DFT results

wurtzite MgTe (space group P63mc, hexagonal) by PBEsol -> calculated VBM–CBM gap 2.39 eV [measured: band gap = 3.49 eV (β, wurtzite, direct)]
orthorhombic ZnGeO3 (space group Amm2, orthorhombic), +3% uniaxial strain along [010] by r2SCAN -> energy difference ΔE with respect to the unstrained lattice 8.182 meV/atom, uniaxial stress (+ tensile, − compressive) 6.229 GPa
ThOHI (space group R-3m) by SevenNet-0+D3(BJ) (machine-learned potential) -> average volume per atom 19.3 Å³ per atom
Sc3GaPb (space group Pm-3m) by LDA -> E_f -0.23 eV/atom
rhombohedral Na3WO3F3 (space group R3, rhombohedral), +1.2% uniaxial strain along [0001] by HSE06 -> calculated E_g^dir 6.369 eV
rhombohedral CsRbHCl (space group R3m, rhombohedral), +1.6% biaxial strain in the (0001) plane by PET-OMat-S (machine-learned potential) -> energy difference ΔE with respect to the unstrained lattice 0.846 meV/atom, average in-plane normal stress (+ tensile, − compressive) 0.252 GPa
rhombohedral Rb2ScInBr6 (space group R-3, rhombohedral) by PET-MAD-S 1.6 (machine-learned potential) -> frequency of the lowest Γ-point optical mode (negative values denote imaginary frequencies) 20.27 cm⁻¹
delafossite CuInO2 (space group R-3m, rhombohedral), +0.5% uniaxial strain along [0001] by r2SCAN -> calculated E_g^dir 1.128 eV
orthorhombic RbCa2Cl5 (space group Immm, orthorhombic), +1.2% shear strain between [010] and [100] by HSE06+BSE -> binding energy of the lowest zero-momentum exciton 0.777 eV, lowest bright exciton energy 5.372 eV, n(589 nm) with excitonic effects 1.808
tetragonal Zr2Ir (space group I4/mcm, tetragonal), +1.5% shear strain between [100] and [001] by PBEsol -> mean density of states in a window of roughly ±0.2 eV centred on E_F 1.197 states/eV per atom, energy difference ΔE with respect to the unstrained lattice 0.467 meV/atom, shear stress 0.513 GPa
Hf3Te2 (space group I4/mmm), +4.5% uniaxial strain along [100] by r²SCAN+D3(BJ) (remark: without LO-TO splitting) -> highest phonon wavenumber at q = 0 (without LO–TO splitting) 177 cm⁻¹
CaLaIr (space group P3m1) by PET-MAD-S 1.6 (machine-learned potential) -> E_f -0.45 eV/atom
triclinic Li2InAlS2Se2 (space group P1, triclinic) by HISS -> frequency of the lowest Γ-point optical mode (negative values denote imaginary frequencies) 87.70 cm⁻¹
ScZn2Al3 (space group P6/mmm) by PBEsol -> compression modulus 83 GPa
tetragonal TaWMo3 (space group I4mm, tetragonal) by HSE06 -> E_f -0.14 eV/atom
orthorhombic BiCuO4 (space group Cmmm, orthorhombic), +1% biaxial strain in the (001) plane, other dimensions held by PET-OMat-S (machine-learned potential) -> frequency of the lowest Γ-point optical mode (negative values denote imaginary frequencies) 53.00 cm⁻¹
tetragonal Ca2TeF2 (space group I4/mmm, tetragonal) by r2SCAN -> frequency of the lowest Γ-point optical mode (negative values denote imaginary frequencies) 93.27 cm⁻¹, mean κ_lat (T = 300 K) 4.478 W m⁻¹ K⁻¹, lattice contribution to the thermal conductivity normal to the c axis at room temperature 5.072 W m⁻¹ K⁻¹, directionally averaged lattice thermal conductivity at room temperature without isotope scattering 4.533 W m⁻¹ K⁻¹
hexagonal-diamond Ge (space group P63/mmc), -1% uniaxial strain along [1-100] by M06 -> calculated E_g^dir 0.848 eV
cubic ZrTiMoPd (space group F-43m, cubic) by MS-PBEl -> E_f -0.39 eV/atom
orthorhombic LaInSe2 (space group Pmn21, orthorhombic) by AM05 -> electron effective mass 0.48 m_e
orthorhombic Ag2FeBr4 (space group Cmmm, orthorhombic) by PBEsol+DMFT -> largest screened d-shell local moment in the paramagnetic phase 3.892 Bohr magnetons, largest instantaneous d-electron local moment 3.906 Bohr magnetons
CuNiP (space group F-43m) by r2SCAN -> C44 68.78 GPa, polycrystalline Poisson's ratio ν (Hill average) 0.333, isotropic aggregate V_P 5.985 km/s, polycrystalline shear wave velocity 2.996 km/s, Debye temperature from elastic constants 430.9 K
SrZn2F6 (space group C2/m), +2.4% biaxial strain in the (001) plane by r2SCAN -> d_max from Zn to its first coordination shell 2.117 Å, ε_⊥ (normal to the (001) plane) -2.466 %
tetragonal BTaO4 (space group I41/amd, tetragonal) by LDA -> average volume per atom 8.7 Å³ per atom [measured: volume = 8.82 Å³/atom (diffraction)]
monoclinic Ga3PAsSb (space group Cm, monoclinic) by SevenNet-0 (machine-learned potential) -> compression modulus 52 GPa
orthorhombic La2CuAuZn4SnGe (space group Amm2, orthorhombic) by r2SCAN -> E_f -0.55 eV/atom
tetragonal Bi2OS2 (space group P4/nmm, tetragonal) by LDA (remark: without LO-TO splitting) -> highest phonon wavenumber at q = 0 (without LO–TO splitting) 470 cm⁻¹
tetragonal SnSi2 (space group I-4m2, tetragonal), on the lattice of GeSi2 by TASK -> calculated E_g^dir 0.321 eV
trigonal TiWSSe3 (space group P3m1, trigonal) by r²SCAN+rVV10 -> mean density of states in a window of roughly ±0.2 eV centred on E_F 0.314 states/eV per atom
orthorhombic Cu2ZnSiS2Se2 (space group Fmm2, orthorhombic) by r²SCAN+D3(BJ)-ATM -> calculated E_g^dir 1.269 eV
Mg3PCl3 (space group Pm-3m) by r2SCAN -> electron effective mass 0.36 m_e
tetragonal Ti2Ir2BiSb (space group P-4m2, tetragonal) by optB88-vdW -> hole conductivity effective mass (directional harmonic mean) 0.467 m_e